Computed values

- Sb2Se3 (space group Pnma), sheet, 2 layers: LDA electron affinity 4.55 eV [expt.: Sb2Se3 (Pnma): electron affinity = 4.15 eV]
- rhombohedral ordered AlP₀.₅As₀.₅ (space group R3m), (112̄0)-oriented surface, 3.9 Å thick film: PBE+D3(BJ) electron affinity 3.49 eV
- cubic CsO₄Cl, (001)-oriented surface, 16.2 Å thick film: revTPSS electron affinity 1.10 eV
- rhombohedral SnSb₂Te₄ (space group R3̄m), two-dimensional crystal, 2L: HSE06 electron affinity 4.41 eV
- MgO (space group F-43m), (110) surface, 9.8 Å film: r2SCAN+D4 electron affinity 2.37 eV [expt.: MgO (Fm-3m): electron affinity = 1 eV]
- trigonal ScCuTe₂ (space group P3m1), (112̄0)-oriented surface, 8.5 Å thick film: RPBE electron affinity 3.70 eV
- InGaO3, (100) film, about 13 Å thick (on the ordered crystal's own axes): r2SCAN electron affinity 4.55 eV
- InP, (110)-oriented surface, 12.5 Å thick film: PBEsol electron affinity 4.11 eV [expt.: electron affinity = 4.38 eV (single crystal, (110) face, photoelectric threshold minus gap)]
- R-Nb₂O₅, (100)-oriented surface, 12.9 Å thick film: PBE electron affinity 4.25 eV [expt.: Nb2O5 (phase not stated): electron affinity = 4.33 eV]
- orthorhombic MgZn₂Se₃ (space group Imm2), (010)-oriented surface, 6.1 Å thick film: TPSS electron affinity 3.76 eV
- rhombohedral Sb₂Te₃ (space group R3̄m), two-dimensional crystal, 2L: HSE06+D3(BJ) electron affinity 4.23 eV
- chalcopyrite MgSiN₂, (110)-oriented surface, 8.2 Å thick film: PBE electron affinity 2.83 eV
- wulfenite (PbMoO₄), (001)-oriented surface, 12.0 Å thick film: r2SCAN+rVV10 electron affinity 4.39 eV
- Li3GaAl2O6 (space group C2/m), (100) surface, 4.3 Å film: PBE0@PBE electron affinity 1.58 eV
- Ge3C (space group P-6m2), (11-20) surface, 7.3 Å film: r2SCAN electron affinity 4.40 eV
- Bi3SbTe6 (space group Cm), sheet, 2 layers: LDA electron affinity 4.44 eV
- ordered Mo₀.₅W₀.₅Se₂, two-dimensional crystal: PBEsol electron affinity 3.69 eV
- Cd₂SnO₄, (010)-oriented film, around 10 angstroms thick, outermost cadmium swapped out for zinc: PBEsol electron affinity 5.70 eV
- rhombohedral ordered LiCl₀.₆Br₀.₄ (space group R3̄m), (112̄0)-oriented surface, 3.6 Å thick film: LDA electron affinity 2.16 eV
- rhombohedral MgSiO₃ (space group R3c), (112̄0)-oriented surface, 7.3 Å thick film: PBEsol electron affinity 3.55 eV
- InSb₃Se₃Te₃, two-dimensional crystal: PBEsol (remark: doubtful) electron affinity 4.85 eV
- tetragonal ordered Ga₀.₅Al₀.₅N (space group P4/mmm), (110)-oriented surface, 8.3 Å thick film: HSE06@PBE electron affinity 3.03 eV
- rhombohedral ZnSnN₂ (space group R3m), (112̄0)-oriented surface, 5.1 Å thick film: PBE electron affinity 4.99 eV
- MoW₂S₃Te₃, two-dimensional crystal: optB86b-vdW (remark: doubtful) electron affinity 4.73 eV
- CdZn4SSe4 (space group Imm2), (100) surface, 6.1 Å film: PBE+D3 electron affinity 3.72 eV
- tetragonal SnF₄ (space group I4/mmm), two-dimensional crystal, 2L: PBE+D3(BJ) electron affinity 7.15 eV
- InGaS2 (space group Pmn21), (100) surface, 3.8 Å film: PBE electron affinity 4.27 eV
- rock-salt GaN, (001)-oriented surface, 12.8 Å thick film: r2SCAN+D3(BJ) electron affinity 4.46 eV [expt.: GaN (wurtzite, P63mc): electron affinity = 4.2 eV]
- trigonal MoSeTe (space group P3̄m1), two-dimensional crystal, 3L: HSE06@PBE (remark: doubtful) electron affinity 3.36 eV
- zinc-blende ZnS, (110)-oriented surface, 15.1 Å thick film: PBEsol electron affinity 3.74 eV [expt.: electron affinity = 3.8 eV ((110) face, photoemission ionisation energy minus band gap)]
- NaBaP (space group P-62m), (10-10) surface, 13.6 Å film: PW91 electron affinity 0.88 eV
- tetragonal Sr₂ZrTiO₆ (space group I4/m), (100)-oriented surface, 8.5 Å thick film: vdW-DF-C09 electron affinity 3.01 eV